optB88-vdW run on ordered GeS₀.₆Se₁.₄ in P3m1 finished: density of electronic states g(E) within roughly 0.4 eV on either side of the Fermi level = 0.346 states/eV per atom
DFT (PBEsol) run on NiCo₂S₄ in Fd-3m, -1.5% [001] uniaxial strain finished: density of electronic states g(E) within roughly 0.4 eV on either side of the Fermi level = 0.516 states/eV per atom, E(ε) − E(0) = 1.780 meV atom⁻¹, uniaxial tensile stress (negative in compression) = -2.566 GPa
r2SCAN meta-GGA run on TaNbCN in P-6, ε = +2% along [0001], all other strain components zero finished: density of electronic states g(E) within roughly 0.4 eV on either side of the Fermi level = 0.323 states/eV per atom
DFT (PBEsol) run on C14 Laves phase TiFe2 in P63/mmc, -1.5% biaxial strain in the (0001) plane finished: density of electronic states g(E) within roughly 0.4 eV on either side of the Fermi level = 1.272 states/eV per atom, spin polarization near E_F = -6.65 %, maximum site-projected spin moment = 0.872 μB, E(ε) − E(0) = 6.980 meV atom⁻¹, average of the two in-plane principal stresses (tension taken as positive) = -6.173 GPa; vs experimental value: TiFe2 (P63/mmc): ordered moment 1.4 μB (for Fe, the largest, on the 6h site, at 4 K)
RPBE run on Fe2Mo in P63/mmc (remark: doubtful) finished: density of electronic states g(E) within roughly 0.4 eV on either side of the Fermi level = 1.158 states/eV per atom, spin polarization near E_F = 11.55 %, maximum site-projected spin moment = 1.340 μB
DFT (PBE) run on TiRh₂CuAl₈ in Cmmm, +1.5% [001] uniaxial strain finished: density of electronic states g(E) within roughly 0.4 eV on either side of the Fermi level = 0.389 states/eV per atom, E(ε) − E(0) = 2.167 meV atom⁻¹, uniaxial tensile stress (negative in compression) = 2.716 GPa
r2SCAN+D3(BJ) run on WMo₂VS₈ in Imm2, (010) in-plane biaxial strain of -2.4% finished: density of electronic states g(E) within roughly 0.4 eV on either side of the Fermi level = 0.236 states/eV per atom, E(ε) − E(0) = 19.02 meV atom⁻¹, average of the two in-plane principal stresses (tension taken as positive) = -7.439 GPa
DFT (PBE) run on Fe₃CoPt₃Ni₅ in Pmm2 finished: density of electronic states g(E) within roughly 0.4 eV on either side of the Fermi level = 0.877 states/eV per atom, spin polarization near E_F = -53.32 %, maximum site-projected spin moment = 3.002 μB